crystal; symmetry; system; functional; result; measured
ZnZr2; I4/mmm; -; LDA; DOS within ~0.2 eV of EF 1.048 states/eV per atom; -
CSi₅; I-4m2; -; r2SCAN; DOS within ~0.2 eV of EF 0.039 states/eV per atom; -
Ba₂FeO₆Ta; P4/mmm; FM state; PBEsol; computed E_gap 0.0 eV; -
Ge₂SbTe₅V; P3m1; biaxially strained by -1.6% in the (0001) plane; revPBE; magnetic moment per atom 0.2 μ_B/atom; -
Cu₃Pb; P-6m2; -; MACE-MPA-0 (machine-learned potential); E_form 0.4 eV per atom; -
SiC5; P3m1; -; PET-MAD-S 1.6 (machine-learned potential); atomic volume 7 Å³/atom; -
ScAuGe; P63mc; at 10 GPa; TPSS; atomic volume 17 Å³/atom; ScAuGe (P63mc) at ambient pressure: volume 18.34 Å³/atom (diffraction)
BaBiNaO₆Sn; F-43m; -; PBE; atomic volume 15 Å³/atom; -